First-principles data

We ran PBEsol on Li2GaMnSe4 (space group P2/m) and found that its formation energy from the elements is -0.74 eV atom⁻¹. We ran HSE06 on SnGe2C3Si2 (space group P1) (ε_biax = -1.2% in the (001) plane) and found that its length of lattice vector a is 4.808 Å, its unit-cell edge length b is 4.818 Å, its unit cell dimension c is 5.833 Å, its ρ is 5.287 g/cm³, its mean nearest-neighbor separation is 1.998 Å and its shortest center-to-vertex distance in the Si coordination polyhedron is 1.896 Å. We ran r2SCAN on HgB2GeO6 (space group R-3) (-1.5% biaxial strain in the (11-20) plane) and found that its volume per atom is 9.9 Å³/atom. We ran r2SCAN on CaCoGe (space group Pnma) (P = 6 GPa) and found that its D(E) averaged from about 0.4 eV below to about 0.4 eV above E_F is 0.684 states/eV per atom, its Hill shear modulus is 56.07 GPa, its Hill-averaged Young's modulus is 144.6 GPa, its enthalpy with the P4/nmm phase taken as zero is 56.54 meV/atom, its isotropic Poisson ratio (VRH) is 0.290 and its polycrystalline longitudinal sound velocity is 5.701 km s⁻¹. When Cd3HgSe4 (space group Pm) is calculated with r2SCAN, the computed E_g^dir is 0.566 eV. We ran LDA on MgPo (space group F-43m) and found that its volume per atom is 35.9 Å³/atom. We ran HSEsol on Mg4IrPtAl2 (space group P-6m2) (ε_biax = -2% in the (0001) plane) (remark: doubtful) and found that its D(E) averaged from about 0.2 eV below to about 0.2 eV above E_F is 0.292 states/eV per atom. When Ag2Sb2MnSe6 (space group C2/m) (at the lattice parameters of Ag2Sb2MnS6) is calculated with r²SCAN+rVV10, the D(E) averaged from about 0.4 eV below to about 0.4 eV above E_F is 0.322 states/eV per atom, the spin polarization near the Fermi level is 36.95 % and the highest spin moment of any atom is 4.112 μB. We ran HSE06 on SrGeH6 (space group R-3m) and found that its volume per atom is 10.4 Å³/atom. We ran r2SCAN on Ta4GaGeC2 (space group P-6m2) (on the lattice of V4GaGeC2) and found that its mean nearest-neighbor separation is 2.205 Å and its ⟨d⟩ from the Ta site to its 3 NNs is 2.088 Å. We ran MACE-MPA-0 (machine-learned potential) on Au5Al (space group Pmmn) and found that its bulk modulus K is 127 GPa. We ran rev-vdW-DF2 on I2Br (space group C2) (+1% uniaxial strain along [100], other dimensions held) and found that its hole effective mass (harmonic mean over directions) is 0.806 m_0, its ΔE vs. the undeformed cell is 0.039 meV/atom and its longitudinal stress in uniaxial tension (+) or compression (−) is 0.132 GPa. When LiCdBN2 (space group I-4m2) (at the lattice parameters of LiMgBN2) is calculated with HSE06, the electron band mass is 0.49 m_0. When AuGaS2 (space group P42/m) is calculated with mBJ, the hole effective mass (harmonic mean over directions) is 1.432 m_0. When Gd2Mn2O7 (space group C2/m) (-1.2% uniaxial strain along [100]) is calculated with PBEsol, the D(E) averaged from about 0.4 eV below to about 0.4 eV above E_F is 0.309 states/eV per atom, the spin polarization near the Fermi level is 84.80 %, the highest spin moment of any atom is 6.823 μB, the ΔE vs. the undeformed cell is 0.807 meV/atom and the longitudinal stress in uniaxial tension (+) or compression (−) is -1.358 GPa. We ran SOGGA on CaCuBi (space group P63mc) and found that its formation energy from the elements is -0.48 eV atom⁻¹. When Fe3Co3Ni2 (space group Immm) is calculated with HSE06, the computed electronic band gap is 0.00 eV. We ran MACE-MPA-0 (machine-learned potential) on InGeBi (space group Pnma) and found that its formation energy from the elements is 0.16 eV atom⁻¹. We ran HSE06 on BaAgAlF6 (space group P312) (at 1.5 GPa) and found that its computed E_g^dir is 5.107 eV. We ran PBEsol+D3 on AgBC4PN3 (space group R3m) (uniaxial strain ε = +1.2% along [11-20]) and found that its computed E_g^dir is 4.020 eV. We ran Stillinger-Weber (force field) on CdTe and found that its volume per atom is 34.4 Å³/atom. In the lab, CdTe (F-43m) shows a volume of 34.01 Å³/atom (diffraction). We ran r2SCAN on Pd5PbSb (space group P4/mmm) and found that its ρ is 11.41 g/cm³, its mean nearest-neighbor separation is 2.718 Å, its length of lattice vector a is 4.089 Å, its unit cell dimension c is 7.493 Å and its ⟨d⟩ from the Sb site to its 8 NNs is 2.648 Å. When MnFeCo3Ni3 (space group Cccm) is calculated with r2SCAN (remark: doubtful: it includes the strain energy of another functional's geometry), the formation energy from the elements is -0.06 eV atom⁻¹. When NbFe2Ni5 (space group I4/mmm) is calculated with PET-OMat-S (machine-learned potential), the elastic tensor component C44 is 114.6 GPa, the isotropic Poisson ratio (VRH) is 0.310, the polycrystalline longitudinal sound velocity is 5.615 km s⁻¹, the isotropic aggregate V_S is 2.946 km s⁻¹ and the Debye temperature from elastic constants is 430.0 K.